Benchmark for YbCu4Cd (F-43m)

Lattice constant a. Calculations give 7.131 Å with DFT-r2SCAN. Experiment gives 7.131 Å (diffraction) and 7.135 Å (powder XRD).

Volume. Calculations give 15.1 Å³/atom with DFT-r2SCAN. Experiment gives 15.11 Å³/atom (diffraction).